Simulation summary

| Formula | Symmetry | System | Theory | Remark | Result | experiment |
|---|---|---|---|---|---|---|
| NaSb | F$\bar{4}$3m | - | r2SCAN+D4 | doubtful: it includes the strain energy of another functional's geometry | ΔH$_f$ 0.6 eV atom⁻¹ | NaSb (monoclinic, P21/c): formation enthalpy -15.8 kcal/mol (298 K) |
| HoCoSi | Pnma | - | DFT (PBE) | - | average volume per atom 16 Å³/atom | - |
| CoAuAg$_2$ | Pmm2 | FM spin arrangement | DFT (PBEsol) | - | N(E) within ~0.4 eV of E$_F$ 0.907 states/eV per atom; spin polarization ratio near the Fermi energy -65.82 %; largest on-site spin moment 1.752 Bohr magnetons | - |
| CuO | P4$_2$/mmc | +1.6% (001) biaxial strain, out-of-plane dimension fixed | DFT (PBE) | - | theoretical band-gap energy 0.0 eV | - |
| cubic SrTiO3 | Pm-3m | -1.6% uniaxial strain along [111] | DFT (PBEsol) | doubtful | lowest optical-branch frequency at the BZ center (negative for an imaginary mode) -57.97 1/cm | - |
| HfZr$_2$WCl$_{12}$ | R$\bar{3}$m | - | PET-MAD-S 1.6 (machine-learned potential) | - | average volume per atom 30 Å³/atom | - |
| Ru3Ni | P-6m2 | - | r2SCAN meta-GGA | - | θ$_D$ from elastic constants 511.6 K | - |
| Ge2SbGaTe5 | P3m1 | +1% biaxial strain in the (0001) plane, other dimensions held | rev-vdW-DF2 | doubtful | N(E) within ~0.2 eV of E$_F$ 0.266 states/eV per atom | - |
| Ga$_3$P$_2$As | P3m1 | - | GFN1-xTB (tight binding) | - | average volume per atom 23 Å³/atom | - |
| BaSrHfTiO$_6$ | P4/mmm | - | MACE-MPA-0+D3(BJ) (machine-learned potential) | - | ΔH$_f$ -3.5 eV atom⁻¹ | - |
| SnSi$_5$C$_6$ | P3m1 | +3% axial strain in the [11$\bar{2}$0] direction | SevenNet-l3i5 (machine-learned potential) | - | average volume per atom 12 Å³/atom | - |
| zinc-blende GaP | F-43m | - | revTPSS | - | average volume per atom 20 Å³/atom | volume 20.24 Å³/atom (diffraction) |
| PtS$_2$ | P$\bar{3}$m1 | - | DFT (PBEsol) | - | theoretical band-gap energy 0.0 eV | band gap 0.7 eV (powder, quoted from Hulliger) |
| GaAl4P5 | Imm2 | - | DFT (PBEsol) | - | ρ$_{calc}$ 2.706 g/cm3; average distance from each atom to its closest neighbor 2.365 Å; unit-cell edge length a 3.867 Å; length of lattice vector b 19.32 Å; cell parameter along the c axis 5.462 Å; average of the 4 shortest interatomic distances from the P site 2.367 Å | - |
| polar orthorhombic ZrO$_2$ | - | +2.4% axial strain in the [001] direction | DFT (PBEsol) | - | unit-cell edge length a 5.234 Å; length of lattice vector b 5.022 Å; cell parameter along the c axis 5.195 Å; ρ$_{calc}$ 5.994 g/cm3; average distance from each atom to its closest neighbor 2.070 Å; minimum first-shell distance around O 2.036 Å | ZrO2 (Pca21): a = 5.26, b = 5.068, c = 5.077 Å (diffraction, on the paper's own axes); unstrained ZrO2 (baddeleyite, P21/c): density 5.69 g/cm³ (pigment, specific gravity) |
| TlScS$_2$ | P6$_3$/mmc | (0001) biaxial strain, ε = +1% | DFT (PBEsol) | - | average volume per atom 22 Å³/atom | - |
| Dy$_6$NiSi$_2$Se$_{14}$ | P3 | - | DFT (PBE) | - | average volume per atom 24 Å³/atom | - |
| cubic SrVO3 | Pm-3m | +0.5% biaxial strain in the (111) plane | DFT (PBEsol) | - | magnetic moment per atom 0.0 Bohr magnetons per atom | - |
| InGaAlSb$_3$ | P3m1 | - | DFT (PBEsol) | - | unit-cell edge length a 4.429 Å; cell parameter along the c axis 10.88 Å; ρ$_{calc}$ 5.182 g/cm3; average distance from each atom to its closest neighbor 2.684 Å | - |
| rock salt NaCl | Fm$\bar{3}$m | - | DFT (PBEsol) | - | average volume per atom 22 Å³/atom | volume 22.43 Å³/atom (298 K, diffraction) |
| Y$_2$InN$_3$ | P$\bar{3}$m1 | at 5 GPa | DFT (PBEsol) | without LO-TO splitting | top zone-centre optical mode 578 1/cm | - |
| TiNbO$_4$ | Pmma | - | DFT (PBEsol) | doubtful: the average over energy may be far from the value at the Fermi level itself, and can even change the other way | N(E) within ~0.4 eV of E$_F$ 0.603 states/eV per atom | - |
| Ba$_2$HfS$_4$ | I4/mmm | (100) biaxial strain, ε = +1.5% | DFT (PBE) | - | cell parameter along the c axis 16.02 Å; ρ$_{calc}$ 4.850 g/cm3; average distance from each atom to its closest neighbor 2.702 Å; maximum distance from Ba to its first-shell neighbors 3.539 Å; relative change in the (100) interplanar spacing -0.636 % | unstrained Ba2HfS4 (I4/mmm): a = 4.834, c = 15.842 Å (powder X-ray diffraction) |
| Li$_2$GaAlO$_4$ | C2/m | - | PET-OMat-S (machine-learned potential) | without LO-TO splitting | top zone-centre optical mode 623 1/cm | - |